We ran HSE06 on Mg-site Sb (SbMg) in BaMgSiS4 (P2_1/m, No. 11) (1 in 4) and found that its calculated largest energy gap near the Fermi level is 1.573 eV, its calculated ε(lowest unoccupied) − ε(highest occupied) is 1.399 eV and its total magnetization of the cell is 1 μB.
We ran optB86b-vdW on Sr8AuAs5 (I-4, No. 82) and found that its calculated largest energy gap near the Fermi level is 0.959 eV and its calculated ε(lowest unoccupied) − ε(highest occupied) is 0.959 eV.
We ran LDA on ilmenite-type CuVO3 (R-3, No. 148) and found that its calculated largest energy gap near the Fermi level is 0.682 eV and its calculated ε(lowest unoccupied) − ε(highest occupied) is 0.682 eV.
When CoN2O2I (Pnma) is calculated with SCAN0, the calculated largest energy gap near the Fermi level is 3.327 eV and the calculated ε(lowest unoccupied) − ε(highest occupied) is 3.327 eV.
When Ta substituting for W in WMoS2Se2 (Pmn21) (1 in 4) is calculated with r2SCAN+rVV10, the calculated largest energy gap near the Fermi level is 0.556 eV and the calculated ε(lowest unoccupied) − ε(highest occupied) is 0.000 eV. Measurements on WMoS2Se2 (alloy, P63/mmc) find an optical gap of 1.74 eV (nanostructure, UV-Vis absorbance).
When Al substituting for Mg in MgZn4S4Se (Imm2) (1 in 5) is calculated with GGA-PBEsol, the calculated largest energy gap near the Fermi level is 1.844 eV and the calculated ε(lowest unoccupied) − ε(highest occupied) is 0.000 eV.
We ran HSE06 on B-site Al (AlB) in Eu3B2O6 (R-3c, No. 167) (1 in 8) and found that its calculated largest energy gap near the Fermi level is 1.906 eV, its calculated ε(lowest unoccupied) − ε(highest occupied) is 0.135 eV, its total magnetization of the cell is 82 μB and its largest local spin magnetic moment μ_spin is 6.762 μB.
When Te-site S (STe) (site 1 of 3) in Cd3HgSeTe3 (P1, No. 1) (1 in 12) is calculated with HSE06, the calculated largest energy gap near the Fermi level is 0.868 eV and the calculated ε(lowest unoccupied) − ε(highest occupied) is 0.868 eV.
When a neutral W-on-Br antisite defect (site 1 of 2) in WCl<sub>2</sub>Br<sub>2</sub> (Immm) (30-atom supercell) is calculated with HSE06 (remark: doubtful), the calculated largest energy gap near the Fermi level is 0.591 eV.
When Cr substituting for Ge in CaGeO3 perovskite (Pnma) (1 in 8) is calculated with r²SCAN (remark: doubtful), the calculated largest energy gap near the Fermi level is 1.314 eV.
When La2TaNbO8 (P2, No. 3) is calculated with GGA-PBEsol, the calculated largest energy gap near the Fermi level is 3.480 eV and the calculated ε(lowest unoccupied) − ε(highest occupied) is 3.480 eV.
When Ge-site Fe (FeGe) (6-fold site) in orthorhombic CaGe2O5 (1 in 8) is calculated with HSE06 (remark: doubtful: the result may owe much to the strain of another method's geometry), the calculated largest energy gap near the Fermi level is 3.065 eV and the calculated ε(lowest unoccupied) − ε(highest occupied) is 3.065 eV.